Calculated properties

We ran r2SCAN+rVV10 on a Sc_{Mg} center in magnesium iron bismuth oxide (MgFeBi2O6) (No. 146) (1 out of 4) (remark: doubtful: it includes the strain energy of another functional's geometry) and found that its ΔE_sub is -4.0 eV.

When a Pd_{Ti} center in ilmenite-type MgO3Ti (1 out of 8) is calculated with PBEsol+DMFT, the maximum PM-phase persistent d-shell moment is 0.000 Bohr magnetons and the largest instantaneous d-shell moment m_inst is 1.098 Bohr magnetons.

We ran r²SCAN on a Ge_{Zn} center in tetragonal O4V2Zn (1 out of 4) (remark: not the ground state) and found that its lattice parameter a is 5.996 angstrom, its c lattice constant is 8.352 angstrom, its mean dopant-site bond length (CN = 4) is 2.059 angstrom and its atomic volume change ΔΩ/Ω0 is 2.200 %.

We ran r²SCAN on a (110)-oriented surface of Ti4CuGa5 intermetallic (No. 83) (13.1 Å thick film) and found that its vacuum work function is 3.6 eV.

We ran HSEsol on ordered In0.8Ga0.2P0.6As0.4(100) surface (No. 44) (6.2 Å thick film) and found that its E_vac − E_VBM is 5.6 eV.

When a neutral Ca_{Zn} center (site 2 of 2) in Ca2Zn2Bi3 intermetallic (No. 2) (supercell size: 28 atoms) is calculated with r2SCAN+rVV10 (remark: doubtful: the average over energy may be far from the value at the Fermi level itself, and can even change the other way), the N(E) within ~0.4 eV of EF is 0.090 states/eV per atom.

We ran WC on Co3PdNi3 intermetallic (No. 107) and found that its N(E) within ~0.2 eV of EF is 1.198 states/eV per atom, its spin polarisation near the Fermi level is -73.70 % and its highest spin magnetic moment among all atomic sites is 1.780 Bohr magnetons.

We ran HSE06 on hafnium selenide (Hf3Se) (No. 63) and found that its N(E) within ~0.2 eV of EF is 0.433 states/eV per atom.

We ran GGA-PBEsol on As2Bi3Ga6In2Sb3 (No. 5) and found that its ΔH_mix relative to InGa3AsSb3 (Pmm2) and InGa3AsBi3 (Pmm2) is 3.159 meV/atom.

When Ge5SiTaTi2 (No. 5) is calculated with HSE06, the calculated energy band gap is 0.0 eV.

When CsIBr2 (R-3m) is calculated with vdW-DF3-opt1, the mh* (harmonic average over directions) is 1.176 m_e, the GH is 7.20 GPa, the polycrystalline Young's modulus (Hill) is 18.53 GPa, the elastic stiffness constant C11 is 26.07 GPa and the elastic stiffness constant C12 is 10.16 GPa.

When SrYGa intermetallic (No. 129) is calculated with r²SCAN, the N(E) within ~0.4 eV of EF is 0.464 states/eV per atom.

We ran r²SCAN on an In_{Sb} center in zirconium copper antimonide (Zr6CuSb2) (No. 189) (16.7% In doping) and found that its lattice parameter a is 7.756 angstrom, its c lattice constant is 3.747 angstrom, its mean dopant-site bond length (CN = 9) is 3.024 angstrom and its atomic volume change ΔΩ/Ω0 is 0.211 %.

We ran r2SCAN+D3(BJ)-ATM on ordered In0.125Ga0.75Al0.125N (No. 156) and found that its calculated maximum gap around the Fermi energy is 1.310 eV and its calculated energy gap between occupied and unoccupied states is 1.310 eV.

We ran HSE06+D3 on vanadium chloride (VCl3) (No. 162) and found that its calculated energy band gap is 2.5 eV. In the lab, VCl3 (R-3) shows a band gap of 2.08 eV (film, 1 layer, 4.3 K, scanning tunnelling spectroscopy).

When a neutral H_{i} center in HgSiTe4Tl2 (No. 121) (supercell size: 32 atoms) is calculated with r2SCAN+rVV10, the total spin magnetic moment of the cell is 1 Bohr magnetons and the highest spin magnetic moment among all atomic sites is 0.157 Bohr magnetons.